BaCuTe2O7 (Ama2): calculated and measured properties

### Volume
| source | value | notes |
|---|---|---|
| r²SCAN | 14.07 Å³/atom | calculated |
| measured | 13.85 Å³/atom | diffraction |